DFT results

- V$_{2}$Pt$_{2}$S$_{6}$TeSe in P1, No. 1: PBEsol+DMFT computed band gap 0.0 eV
- In$_{7}$P$_{2}$As$_{2}$Sb$_{3}$ in R3m, No. 160: HSE computed band gap 0.0 eV
- AuInSb in I4mm, No. 107: r²SCAN computed band gap 0.0 eV
- C$_{4}$H$_{6}$O$_{2}$ in P2$_{1}$/c, No. 14, 6 GPa: evGW0@r2SCAN computed band gap 8.6 eV
- Ba$_{2}$GeF$_{8}$ in C2/m, No. 12: GW (G0W0 from PBEsol) computed band gap 9.1 eV
- Pt4Ag2InGa in P4/mmm, -2% biaxial strain in the (001) plane: r²SCAN computed band gap 0.0 eV
- Mg$_{3}$SnSSe$_{3}$ in Cm, No. 8: LDA computed band gap 0.9 eV
- Co$_{2}$NiPd in P4/nmm, No. 129, in the unit cell of Co$_{2}$PtPd: GGA-PBEsol computed band gap 0.0 eV
- Ba$_{2}$WTiO$_{6}$ in Fm$\bar{3}$m, No. 225, in the unit cell of Sr$_{2}$WTiO$_{6}$: LDA computed band gap 0.0 eV
- CsRbK$_{2}$Cl$_{4}$ in P2/m, No. 10: GGA-PBEsol computed band gap 4.9 eV
- Mg$_{2}$Si in Fm$\bar{3}$m, No. 225, +0.8% uniaxial deformation along [111]: HSE06@PBE computed band gap 0.6 eV; vs experiment: unstrained Mg2Si (Fm-3m): band gap = 0.77 eV (extrapolated to 0 K)
- CsMnOSe in P4/nmm, No. 129, in the unit cell of TlMnOSe: PBEsol+DMFT computed band gap 0.0 eV
- Sr$_{2}$PtAuGa$_{12}$ in I4/mmm, No. 139, biaxial ε$_{∥}$ = +3%, (100) plane: TASK computed band gap 0.0 eV
- BaHgAsF in P4/nmm, No. 129: HSE computed band gap 0.0 eV
- CaPb2Te2Se in Immm: HSE computed band gap 1.6 eV
- ordered ZrSe$_{1.5}$Te$_{0.5}$ in C2/m, No. 12: rev-vdW-DF2 computed band gap 0.0 eV
- PbMoO4 in I41/amd, on the lattice of BaMoO4: HSE computed band gap 4.7 eV
- Co$_{8}$P$_{8}$Te$_{5}$Se$_{3}$ in P1, No. 1, biaxial ε$_{∥}$ = -2%, (001) plane: HSE computed band gap 1.1 eV
- Zn5CdB2P2O14 in P1: r²SCAN computed band gap 3.7 eV
- CsCl-type InSe: HSE computed band gap 0.0 eV; vs experiment: InSe (γ, R3m): band gap = 1.25 eV (single crystal, 298 K, PL peak energy, exfoliated multilayer flake about 20 nm thick, photoluminescence)
- stannite Cu2CdGeSe4 in I-42m, +2.4% uniaxial strain along [110]: GGA-PBEsol computed band gap 0.0 eV; vs experiment: unstrained Cu2CdGeSe4 (α, stannite type, I-42m): band gap = 1.2 eV
- ordered HfTe$_{0.25}$Se$_{0.75}$ in C2, No. 5, biaxial ε$_{∥}$ = -0.8%, (010) plane: LDA computed band gap 0.0 eV
- Nb$_{4}$AlSn in I422, No. 97: r2SCAN+SOC computed band gap 0.0 eV
- perovskite CdTiO$_{3}$ in Pnma, No. 62, uniaxial strain ∥ [001]: +1.6%, transverse dimensions constant: GW (G0W0 from PBE) computed band gap 3.5 eV; vs experiment: unstrained CdTiO3 (Pnma): band gap = 2.8 eV (powder, diffuse reflectance)